First-principles data

compound, space group, observed, theory, result
LaAlO3, Imma, LaAlO3 (Pm-3m): volume = 11.11 Å³/atom (diffraction), SevenNet-l3i5 (machine-learned potential), V/N 11.1 Å3/atom
BaSrTi2O6, "R3m, #160", "Ba0.5Sr0.5TiO3 (alloy, Pm-3m): static permittivity = 1908 (at 1 kHz)", PBEsol, ε(0) 136.1